galena (PbS) (Fm-3m) was studied in revPBE, where its mean atomic volume equals 28.2 Å^3/atom. Experiment gives PbS (Fm-3m) a volume of 26.06 Å³/atom (250 K, diffraction). Within PBEsol, SrCdAsBr (Pmm2) is found to have a mean atomic volume of 29.7 Å^3/atom. Within PBE, CuCdZn<sub>2</sub>O<sub>4</sub> (Amm2) is found to have a mean atomic volume of 14.0 Å^3/atom. CrTiN<sub>2</sub> (P4/mmm) was studied in MACE-MPA-0 (machine-learned potential), where its mean atomic volume equals 8.8 Å^3/atom.